DFT (PBEsol) gives SrCd2As2 (P-3m1) a mean atomic volume of 25.1 A^3/atom.

DFT (PBE) predicts that CaHfPd4P4 (C2/m) (+1% uniaxial strain along [010]) has a mean atomic volume of 16.9 A^3/atom.

PET-MAD-S 1.6 (machine-learned potential) predicts that MgHg4Te5 (I-4m2) has a mean atomic volume of 35.2 A^3/atom.

MACE-MPA-0 (machine-learned potential) predicts that RuCoPdNi intermetallic (Pmmm, orthorhombic) has a mean atomic volume of 12.9 A^3/atom.

Stillinger-Weber (force field) gives zinc monosulfide (P6_3mc, hexagonal) (ε_biax = +0.8% in the (11-20) plane) a mean atomic volume of 19.9 A^3/atom. Experiment gives unstrained ZnS (16-layer polytype, P63mc) a volume of 19.78 Å³/atom (diffraction).

PET-OMAD-S+D3(BJ) (machine-learned potential) gives Hg3Zn2SeTe4 (R3m, rhombohedral) (ε_biax = -1.5% in the (0001) plane) a mean atomic volume of 29.1 A^3/atom.

PET-OMAD-S (machine-learned potential) gives zincblende germanium carbide (F-43m, cubic) (+2.4% strain applied along the [111] axis) a mean atomic volume of 12.1 A^3/atom.

CHGNet 0.3.0+D3(BJ) (machine-learned potential) predicts that Ca2ScVO6 (I4/m) has a mean atomic volume of 11.6 A^3/atom.

EAM (force field) predicts that TiTaW (Imma) (-3.6% uniaxial strain along [001]) has a mean atomic volume of 17.9 A^3/atom.

DFT (PBE) predicts that MnAl6 (Cmcm) (+0.75% biaxial strain in the (001) plane) has a mean atomic volume of 15.5 A^3/atom.

PET-OMAD-S+D3(BJ) (machine-learned potential) predicts that BST 50/50 (Fm-3m, cubic) has a mean atomic volume of 11.9 A^3/atom.

SevenNet-l3i5 (machine-learned potential) predicts that PbMgSSe (R3m) has a mean atomic volume of 24.1 A^3/atom.

r2SCAN meta-GGA predicts that palladium (Fd-3m, cubic) has a mean atomic volume of 15.8 A^3/atom. When Pd (Fm-3m) is measured, the volume is 14.71 Å³/atom (diffraction).

DFT (PBE) predicts that the strontium hafnium tantalum oxide Sr2HfTaO6 (P4/mmm, tetragonal) has a mean atomic volume of 13.8 A^3/atom.

DFT-LDA gives In2CN (R-3m, rhombohedral) a mean atomic volume of 13.0 A^3/atom.

DFT (PBEsol) predicts that the barium zirconium tin oxide Ba2ZrSnO6 (P4/mmm, tetragonal) has a mean atomic volume of 14.3 A^3/atom.

GFN1-xTB (tight binding) predicts that α-trisilicon tetranitride (P31c, trigonal) (at 3 GPa) has a mean atomic volume of 11.3 A^3/atom. Measurements on Si3N4 (P31c) at ambient pressure find a volume of 10.49 Å³/atom (diffraction).

DFT (PBE) predicts that LaAsTe (Pnma, orthorhombic) (ε_biax = +2.4% in the (001) plane) has a mean atomic volume of 29.7 A^3/atom. In the lab, unstrained LaAsTe (Pnma) shows a volume of 28.05 Å³/atom (153 K, diffraction).

CHGNet 0.3.0 (machine-learned potential) predicts that the lead strontium titanium oxide PbSrTi2O6 (P4/mmm, tetragonal) has a mean atomic volume of 12.4 A^3/atom.

MACE-MPA-0 (machine-learned potential) gives SnSeO5 (Pnma, orthorhombic) a mean atomic volume of 17.5 A^3/atom.

DFT (PBEsol) gives Zr4Al3C6 (P63/mmc) (-1.5% uniaxial strain along [0001]) a mean atomic volume of 12.0 A^3/atom.

rev-vdW-DF2 predicts that the tungsten molybdenum selenide W3MoSe8 (Pmm2, orthorhombic) has a mean atomic volume of 20.6 A^3/atom.

WC gives the magnesium cadmium zinc oxide Mg2CdZnO4 (R3m, rhombohedral) (at 1.5 GPa) a mean atomic volume of 10.3 A^3/atom.

GFN1-xTB (tight binding) predicts that GeSi2N4 (Pm, monoclinic) (at 20 GPa) has a mean atomic volume of 10.4 A^3/atom.

PET-OMat-S (machine-learned potential) predicts that BaPbZr2O6 (P4/mmm) (-3% uniaxial strain along [110]) has a mean atomic volume of 14.7 A^3/atom.

DFT (PBE) gives the magnesium iridium arsenide MgIrAs2 (R3m, rhombohedral) (at 3 GPa) a mean atomic volume of 23.0 A^3/atom.

rigid-ion Morse (force field) gives the zirconium titanium oxide ZrTi3O8 (Cmmm, orthorhombic) (ε_biax = -0.8% in the (010) plane) a mean atomic volume of 10.9 A^3/atom.

DFT-LDA gives the barium strontium zirconium oxide BaSrZr2O6 (P4/mmm, tetragonal) (at 12 GPa) a mean atomic volume of 13.3 A^3/atom.

DFT (PBEsol) gives fluorite-type cobalt disilicide a mean atomic volume of 12.5 A^3/atom. Experiment gives it a volume of 12.87 Å³/atom (diffraction).

vdW-DF-cx predicts that the hafnium titanium oxide Hf3TiO8 (I-42m, tetragonal) has a mean atomic volume of 10.9 A^3/atom.

MACE-MPA-0 (machine-learned potential) predicts that Si7C (C2/m) (+0.75% biaxial strain in the (001) plane) has a mean atomic volume of 17.8 A^3/atom.

PET-MAD-S 1.6+D3(BJ) (machine-learned potential) predicts that LiSbF2Br2 (Pmn2_1, orthorhombic) has a mean atomic volume of 20.7 A^3/atom.